Pb$_{3}$O$_{4}$ [#55] / HSE06 hybrid DFT / average volume per atom: 17.4 Å3/atom [measured: Pb3O4 (P42/mbc): volume = 18.20 Å³/atom (293 K, diffraction)]
Nb2O2F3 [C2/c] / r2SCAN meta-GGA / average volume per atom: 12.9 Å3/atom [measured: volume = 12.79 Å³/atom (296 K, diffraction)]
NaCd$_{4}$P$_{3}$ [#166] / DFT (PBEsol) / average volume per atom: 22.1 Å3/atom
YInV2O8 [I-4m2] / DFT (PBEsol) / average volume per atom: 12.7 Å3/atom
BaCoSi [P4/nmm] / r2SCAN meta-GGA / average volume per atom: 25.9 Å3/atom
MgLa$_{2}$NbO$_{6}$ [#148] / DFT (PBEsol) / average volume per atom: 12.5 Å3/atom
Ru$_{8}$Si$_{3}$Ge [#6] / PET-OMat-S (machine-learned potential) / average volume per atom: 13.4 Å3/atom
Zr2VCo3 [P63/mmc] / r2SCAN meta-GGA / average volume per atom: 14.1 Å3/atom
Ba2IrO6 [Fm-3m] / SevenNet-l3i5 (machine-learned potential) / average volume per atom: 16.0 Å3/atom
Lu$_{3}$NiGa$_{2}$In$_{2}$Ge [#38] / DFT (PBEsol) / average volume per atom: 19.2 Å3/atom
LaLuO$_{2}$Te [#107] / HSE06 hybrid DFT / average volume per atom: 20.2 Å3/atom
CoRuCu$_{10}$ [#8] / r2SCAN meta-GGA / average volume per atom: 11.7 Å3/atom
Zr$_{8}$Zn$_{3}$CdO$_{2}$ [#1] / HSE12s / average volume per atom: 18.1 Å3/atom
SrLaSi$_{4}$ [#119] / MACE-MPA-0 (machine-learned potential) / average volume per atom: 22.0 Å3/atom
Zr$_{5}$TiZn$_{4}$ [#123] / r2SCAN meta-GGA / average volume per atom: 18.8 Å3/atom
YRe$_{4}$Si$_{2}$ [#136] / PET-MAD-S 1.6 (machine-learned potential) / average volume per atom: 15.8 Å3/atom
Ti$_{2}$WGe$_{2}$ [#127] / PET-OMat-S (machine-learned potential) / average volume per atom: 15.7 Å3/atom
beta-Zn$_{3}$As$_{2}$O$_{6}$ / DFT (PBEsol) / average volume per atom: 15.5 Å3/atom [measured: volume = 15.22 Å³/atom (120 K, diffraction)]
Ca$_{2}$Au$_{10}$AlGa [#115] / PET-OMAD-S (machine-learned potential) / average volume per atom: 18.4 Å3/atom
Cd$_{5}$ZnS$_{4}$Se$_{2}$ [#25] / DFT (PBEsol) / average volume per atom: 24.9 Å3/atom
BaWO3 [Pm-3m] / r2SCAN-L / average volume per atom: 13.4 Å3/atom
CsNaPH [#156] / HSE06 hybrid DFT / average volume per atom: 27.7 Å3/atom
La$_{4}$SbSeS$_{2}$ [#47] / r2SCAN meta-GGA / average volume per atom: 28.8 Å3/atom
Co$_{2}$Pt$_{3}$Ni [#164] / r2SCAN+rVV10 / average volume per atom: 13.2 Å3/atom